{"compound": "Ca2Pb2AsP", "space_group": "P4mm", "method": "DFT-HSE06", "calculated band gap [eV]": 0.00}
{"compound": "Mn₂Mo₂Fe", "space_group": "#85", "system": "periodic 2/2 multilayer", "method": "DFT-PBEsol", "ρ [g cm⁻³]": 9.335, "average distance from each atom to its closest neighbor [Å]": 2.470, "a-axis length [Å]": 6.630, "unit-cell parameter c [Å]": 5.790, "average distance between Mo and its 8 nearest neighbours [Å]": 2.591, "average distance between Mn and its 8 nearest neighbours [Å]": 2.517}
{"compound": "In4AlBP2Bi4", "space_group": "C222", "system": "1 + 1 superlattice", "method": "DFT (LDA)", "ΔHf [eV atom⁻¹]": 0.19}
{"compound": "ordered CuAl₀.₅Ga₀.₅O₂", "space_group": "#13", "system": "periodic 2/2 multilayer", "method": "DFT-PBEsol", "cell volume per atom [A^3/atom]": 10.4}
{"compound": "TiTaRe₄", "space_group": "#216", "method": "DFT-r2SCAN", "a-axis length [Å]": 7.295, "ρ [g cm⁻³]": 16.66, "average distance from each atom to its closest neighbor [Å]": 2.724, "average distance between Re and its 6 nearest neighbours [Å]": 2.579}
{"compound": "CrB-type YGe", "method": "DFT-r2SCAN", "cell volume per atom [A^3/atom]": 22.7}
{"compound": "MgZnSi", "space_group": "#131", "system": "periodic 1/1 multilayer", "method": "DFT-PBEsol", "incompressibility [GPa]": 65}
{"compound": "TiCoPtAl", "space_group": "Pmma", "method": "DFT-r2SCAN", "cell volume per atom [A^3/atom]": 13.7}
{"compound": "Hf₂IrPdSi₂", "space_group": "#26", "system": "periodic 1/1 multilayer", "method": "PET-OMAD-S (machine-learned potential)", "cell volume per atom [A^3/atom]": 15.6}
{"compound": "ordered HfTa₀.₅Nb₀.₅Cr₄", "space_group": "#115", "system": "periodic 1/1 multilayer", "method": "DFT-HSE06", "calculated band gap [eV]": 0.00}
{"compound": "germanium diselenide", "space_group": "#122", "method": "DD-PBE0", "calculated band gap [eV]": 2.49, "experimental value": "GeSe2 (amorphous): optical gap = 2.2 eV (optical absorption)"}
{"compound": "MgCdAt4", "space_group": "I-4", "system": "1 + 1 superlattice", "method": "DFT-r2SCAN", "cell volume per atom [A^3/atom]": 46.2}
{"compound": "Mn2Co2SiGe", "space_group": "P-6m2", "system": "1 + 1 superlattice", "method": "DFT-PBEsol", "θD from elastic constants [K]": 477.6}
{"compound": "YTaS₄", "space_group": "#10", "method": "vdW-DF-cx", "remark": "doubtful: it includes the strain energy of another functional's geometry", "ΔHf [eV atom⁻¹]": -1.59}
{"compound": "A15 triniobium tin", "space_group": "#223", "method": "HSEsol", "cell volume per atom [A^3/atom]": 18.1, "experimental value": "volume = 18.49 Å³/atom (diffraction)"}
{"compound": "HfTiNi₃CuGa₂", "space_group": "#156", "system": "periodic 1/1 multilayer", "method": "DFT-r2SCAN", "ρ [g cm⁻³]": 9.139, "average distance from each atom to its closest neighbor [Å]": 2.459, "a-axis length [Å]": 4.035, "unit-cell parameter c [Å]": 7.801, "average distance between Hf and its 14 nearest neighbours [Å]": 2.845, "average distance between Ti and its 14 nearest neighbours [Å]": 2.788}